Simulation summary

Compound  Symmetry  Case  Functional  Result  lab value
NbSe₂  P6₃/mmc  2D sheet, 3 layers  r2SCAN  E_vac − EF 5.73 eV  NbSe2 (P63/mmc): work function = 5.9 eV
antifluorite Ir₂P  -  selenium dopant on a phosphorus site (Se_P), 1 in 8  PET-MAD-S 1.6 (machine-learned potential)  substitutional energy 3.16 eV  -